Simulation summary

compound  symmetry  case  method  remark  result  experiment
AgCuAsO4  I-4  -  PBEsol+SOC  doubtful: the moment doesn't fit the electron count, so bands are partly filled on this k-mesh  largest spin moment on one atom 0.526 μB; largest orbital moment on one atom, in size 0.110 μB  -
cubic BaRuO$_{3}$  -  -  HSE06  -  largest spin moment on one atom 1.493 μB  -
Pb2FeBiO6  C2/m  (010) surface, 8.5 Å film  r²SCAN+rVV10  not the ground state  largest spin moment on one atom 3.984 μB  -
Cs$_{2}$Ni$_{3}$S$_{4}$ (cesium nickel sulfide)  No. 69  (110) slab, 10.1 Å thick layer  GAM  -  largest spin moment on one atom 0.596 μB  -
double perovskite Ba2CdWO6  Fm-3m  Li substituting for Cd, 1 in 4  r²SCAN+D3(BJ)  -  largest spin moment on one atom 0.046 μB  -
CrSeBr  No. 156  isolated sheet, layer number N = 1  r²SCAN+rVV10  -  largest spin moment on one atom 3.079 μB; orbital moment of the most magnetic element 0.005 μB  -
CoPt$_{2}$O$_{6}$ (cobalt platinum oxide)  No. 162  (10$\bar{1}$0) slab, 13.2 Å thick layer  HISS  -  largest spin moment on one atom 3.243 μB  -
Zr6S3Se8Cl  -  sheet, middle pair  PBEsol  -  largest spin moment on one atom 0.000 μB  -
CaFeTaO5  C2/c  -  N12  -  largest spin moment on one atom 3.706 μB; median energy of the optical transitions 5.061 eV  -
cubic perovskite RbUO$_{3}$  -  -  PBEsol+SOC  doubtful: the moment doesn't fit the electron count, so bands are partly filled on this k-mesh  largest spin moment on one atom 0.812 μB; largest orbital moment on one atom, in size 0.921 μB  ordered moment = 0.2 μB (for U, roughly, at a low temperature, by neutron diffraction, on a powder)
fergusonite SmNbO$_{4}$  -  -  HSE06  -  largest spin moment on one atom 4.886 μB  -
cubic BaFeO$_{3}$  No. 221  -  HSE12s  -  largest spin moment on one atom 3.985 μB  -